Simulation summary

Formula  Space group  System  experiment  Theory  Remark  Volume [Å³/atom]
Ta<sub>3</sub>NbC<sub>2</sub>  C2/m, #12  -1.5% biaxial strain parallel to (001)  -  r²SCAN  -  13.6
ZrVS2Se2  P-6m2  -  -  rVV10  -  22.0
PtCo<sub>4</sub>Ti  F-43m, #216  -1% biaxial strain parallel to (111)  -  LDA  -  11.4
ZnCo<sub>3</sub>Fe<sub>2</sub>  P-3m1, #164  -  -  PBEsol  -  11.0
RuTiZrPb<sub>3</sub>O<sub>9</sub>  Amm2, #38  -  -  r2SCAN+rVV10  -  13.0
SnSi3O8  Cmmm  -  -  PBEsol  -  8.9
AsTe  Fm-3m  +1% uniaxial strain along [001]  -  MACE-MPA-0 (machine-learned potential)  -  26.1
Zn<sub>5</sub>MgS<sub>6</sub>  C222, #21  -  -  r²SCAN  -  20.0
CH4N2Se  P21212  at 1 GPa  -  rVV10  -  10.9
Ni<sub>2</sub>CoRuSi<sub>8</sub>  R-3m, #166  under 9 GPa  -  r²SCAN  -  12.7
Ga5As2P3  I-4m2  -  -  PET-MAD-S 1.6 (machine-learned potential)  -  21.2
alpha-PbO2  Pbcn  at 8 GPa  PbO2 (Pbcn) at ambient pressure: volume = 13.49 Å³/atom (diffraction)  PET-OMat-S (machine-learned potential)  -  13.3
SrIr2P2  I4/mmm  -  -  SG4  -  18.1
In<sub>4</sub>V  Im-3m, #229  -  -  MACE-MPA-0 (machine-learned potential)  -  25.0
CuCoRhMo  F-43m, #216  -  -  MACE-MPA-0 (machine-learned potential)  not the ground state  13.2
RuCo<sub>2</sub>Ir<sub>12</sub>  I4/m, #87  -  -  PBEsol  -  13.6